We ran LDA on Nb5Si3 (I4/mcm) and found that its formation energy is -0.72 eV per atom. Experiment gives Nb5Si3 (I4/mcm) a formation enthalpy of -451.87 kJ/mol (298 K).
We ran r2SCAN on defect chalcopyrite ZnGa2Se4 (I-4) and found that its formation energy is -0.77 eV per atom.
When RbSb (P212121) is calculated with rev-vdW-DF2, the formation energy is -0.45 eV per atom. Experiment gives it a formation enthalpy of -0.5182 eV/atom (298.15 K, National Bureau of Standards selected value).
When full-Heusler Co2MnGe is calculated with r²SCANh, the formation energy is -0.20 eV per atom. Experimentally, it has a formation enthalpy of -127 kJ/mol, or -0.328 eV per atom (give or take 0.031, at 298 K, by direct synthesis calorimetry).
We ran rVV10 on defect chalcopyrite ZnGa2S4 and found that its formation energy is -0.77 eV per atom.
When FeSO4 (Pnma) is calculated with PBE0, the formation energy is -1.58 eV per atom. In experiments on FeSO4 (phase not stated), the formation enthalpy is -928.4 kJ/mol, or -1.604 eV/atom (298 K).
We ran HSE06+D3 on hambergite (Be2(BO3)(OH)) and found that its formation energy is -2.46 eV per atom.
When hexagonal Sc3In (P63/mmc) is calculated with rev-vdW-DF2, the formation energy is -0.32 eV per atom.
We ran PET-MAD (a learned potential that was trained on r²SCAN), at its own relaxed structure and not DFT's on δ-TaN (Fm-3m) and found that its formation energy is -0.95 eV per atom. Experiment gives TaN (phase not stated) a formation enthalpy of -58.2 kcal/mol (298 K).
When orthorhombic BaI2 (Pnma) is calculated with r²SCAN+D3, the formation energy is -2.11 eV per atom. As measured, BaI2 (Pnma) has a formation enthalpy of -144 kcal/mol (PbCl2 type, 298 K).
We ran revPBE on russellite Bi2WO6 and found that its formation energy is -1.56 eV per atom. When it is measured, the formation enthalpy is -1441 kJ/mol (oxide-melt solution calorimetry).
We ran PBE0 on K2Cd(CN)4 (Fd-3m) and found that its formation energy is -0.07 eV per atom.
We ran revTPSS on tetragonal spinel Mn3O4 and found that its formation energy is -1.65 eV per atom. As measured, it has a formation enthalpy of -1386.6 kJ/mol, or -2.053 eV/atom (298 K).
When Zn3As2 (P42/nmc) is calculated with BEEF-vdW, with its ensemble's spread, the formation energy is -0.15 eV per atom. Experimentally, Zn3As2 (P42/nmc) has a formation enthalpy of -136 kJ/mol.
When TiCl4 (P21/c) is calculated with vdW-DF3-opt2, the formation energy is -1.76 eV per atom.
We ran PBEsol on Cd4P2I3 (Pbca) and found that its formation energy is -0.32 eV per atom.